Simulation summary

With MACE-MPA-0 (machine-learned potential), we obtain for Th2ZnN3 in Immm a cell volume per atom of 15 Å³/atom. With HSE06 hybrid DFT, we obtain for TiSiO$_{4}$ in No. 216 a theoretical smallest direct gap of 5.927 eV. Calculations on HfTi$_{4}$N$_{5}$ (hafnium titanium nitride) in No. 166 (+1.5% axial strain in the [11-20] direction) with GFN1-xTB (tight binding) yield an energy relative to the unstrained structure of 2.001 meV per atom and a longitudinal stress in uniaxial tension (+) or compression (−) of 3.939 GPa. With GGA-PBEsol, we obtain for the Ti-Ir-Ag compound Ti$_{4}$IrAg$_{3}$ in No. 123 (at the lattice parameters of Ti$_{4}$IrCu$_{3}$) a theoretical band-gap energy of 0.0 eV. With EAM (force field), we obtain for face-centered cubic Pt a shear modulus (VRH average) of 62.15 GPa, a modulus of elasticity (Hill average) of 173.6 GPa, an elastic stiffness constant C$_{11}$ of 341.9 GPa, an elastic stiffness constant C$_{12}$ of 250.1 GPa, an elastic stiffness constant C$_{44}$ of 76.11 GPa and a ν$_{VRH}$ of 0.397. In experiments on it, the shear modulus is 60.9 GPa (fcc), the Young's modulus is 170 GPa (fcc), the C11 is 346.7 GPa (fcc, 298 K), the C12 is 251 GPa (fcc), the C44 is 76.5 GPa (single crystal, 300 K) and the Poisson's ratio is 0.39. Calculations on the Ag-In compound AgIn in No. 12 (biaxial ε$_{∥}$ = +3%, (001) plane) with DFT-LDA (remark: doubtful) yield an energy relative to the unstrained structure of 9.189 meV per atom. With PBE+D3(BJ), we obtain for NbWS$_{2}$Se$_{2}$ in No. 187 an a of 3.274 Å, a lattice constant c of 12.40 Å, a ρ of 7.192 g cm⁻³, an average nearest-neighbor distance ⟨d$_{NN}$⟩ of 2.501 Å, a shortest Nb–neighbor distance in the first coordination shell of 2.568 Å and a longest Nb–neighbour distance in the first coordination sphere of 2.568 Å. Calculations on YScIn$_{2}$N$_{4}$ (yttrium scandium indium nitride) in No. 10 with DFT-LDA yield a ρ of 7.047 g cm⁻³, an average nearest-neighbor distance ⟨d$_{NN}$⟩ of 2.287 Å, an a of 5.552 Å, a b-axis length of 3.309 Å, a lattice constant c of 5.728 Å and a conventional unit cell angle β of 110.1 deg. With r2SCAN+rVV10, we obtain for a sheet of In3SbSe6 (remark: doubtful) an electron affinity (EA) of 5.6 eV. Calculations on AuBr in P42/ncm (-3% uniaxial strain along [100]) with PBE0@PBE yield a theoretical band-gap energy of 3.1 eV. With PET-OMAD-S (machine-learned potential), we obtain for InGaPSb in No. 160 (biaxial ε$_{∥}$ = -1%, (0001) plane) a cell volume per atom of 27 Å³/atom. Calculations on TaPt$_{2}$Te$_{6}$ (tantalum platinum telluride) in No. 12 with DFT-LDA (remark: doubtful: it includes the strain energy of another functional's geometry) yield a heat of formation of -0.3 eV atom⁻¹. With GGA-PBE, we obtain for the Nb-V-Pd-Ni compound NbV$_{2}$Pd$_{5}$Ni$_{4}$ in No. 59 an a of 5.351 Å, a b-axis length of 12.99 Å and a lattice constant c of 4.705 Å. Calculations on AlB$_{5}$N$_{6}$ in No. 189 (biaxial ε$_{∥}$ = +3%, (0001) plane) with PBE+D3(BJ) yield an energy relative to the unstrained structure of 47.80 meV per atom and an average in-plane normal stress (+ tensile, − compressive) of 26.06 GPa. Calculations on In$_{3}$GaTe$_{2}$Se$_{2}$ in No. 22 (pressure: 1.5 GPa) with GGA-PBEsol yield a cell volume per atom of 26 Å³/atom. Calculations on CaCuOS in No. 47 (pressure: 15 GPa) with MACE-MPA-0 (machine-learned potential) yield a cell volume per atom of 14 Å³/atom. Calculations on BN in No. 187 with HSE06 hybrid DFT yield a theoretical band-gap energy of 5.6 eV. In the lab, it shows an optical gap of 6.04 eV (deep-UV cryogenic micro-photoluminescence of the exciton). With MACE-MPA-0 (machine-learned potential), we obtain for a sheet of NbSe2 (+0.75% biaxial strain in its plane) an energy relative to the unstrained structure of 1.116 meV per atom and a mean in-plane stress (σ$_{xx}$ + σ$_{yy}$)/2 (negative in compression) of 0.668 N/m. With PBE+D3(BJ), we obtain for Nb$_{2}$Ti$_{2}$Se$_{5}$Te$_{3}$ in No. 6 a heat of formation of -0.8 eV atom⁻¹. With GGA-PBE, we obtain for LiSbTe2 in R3m an a of 5.090 Å, a lattice constant c of 19.75 Å, a ρ of 4.315 g cm⁻³ and an average nearest-neighbor distance ⟨d$_{NN}$⟩ of 2.822 Å. With PET-OMAD-S (machine-learned potential), we obtain for a freestanding sheet of Sn$_{2}$SSe (uniaxial ε = -1.2% along the shortest lattice translation) an energy relative to the unstrained structure of 0.436 meV per atom and an in-plane uniaxial stress (+ tensile, − compressive) of -0.272 N/m. With r2SCAN meta-GGA, we obtain for B2 FeCo in No. 221 (remark: without LO-TO splitting) a highest phonon wavenumber at q = 0 (without LO–TO splitting) of 276 cm-1. Calculations on HfNbO₄ in R3̄m with GGA-PBE yield a D(E) averaged from about 0.2 eV below to about 0.2 eV above E$_{F}$ of 0.996 states/eV per atom. Calculations on Nb$_{3}$Fe$_{3}$Ga$_{2}$C$_{2}$ (niobium iron gallium carbide) in No. 115 with GGA-PBE yield a cell volume per atom of 14 Å³/atom. Calculations on Pb$_{5}$STe$_{4}$ in No. 139 with HSE06 hybrid DFT yield a theoretical smallest direct gap of 0.707 eV. Calculations on Ga$_{2}$AlSbAs$_{2}$ in No. 6 with GGA-PBE yield a softest optical mode frequency at q = 0 (negative if unstable) of 44.96 cm-1. With HSE06@PBE, we obtain for alpha-GeTe (-1.2% axial strain in the [0001] direction) (remark: doubtful: the step to a band edge, which was taken from another method's bands, may not hold here) a theoretical smallest direct gap of 0.697 eV. Calculations on Ta3Nb3C4 in P3m1 with MACE-MPA-0 (machine-learned potential) yield a softest optical mode frequency at q = 0 (negative if unstable) of -72.77 cm-1. With GGA-PBEsol, we obtain for Sc$_{2}$GaAlN$_{4}$ (scandium gallium aluminum nitride) in No. 44 (+1% axial strain in the [010] direction) a hole effective mass (harmonic mean over directions) of 0.331 m_e, an energy relative to the unstrained structure of 0.897 meV per atom and a longitudinal stress in uniaxial tension (+) or compression (−) of 2.817 GPa. Calculations on CaSnO2 in P4mm with r2SCAN+rVV10 yield a softest optical mode frequency at q = 0 (negative if unstable) of 170.3 cm-1. With HSE06 hybrid DFT, we obtain for a freestanding sheet of ZnS (zinc sulfide) an ionization potential (IP) of 6.8 eV. Calculations on CoAuAs4 in C2/m with rev-vdW-DF2 yield a mean As-site bond distance (CN = 8) of 2.785 Å.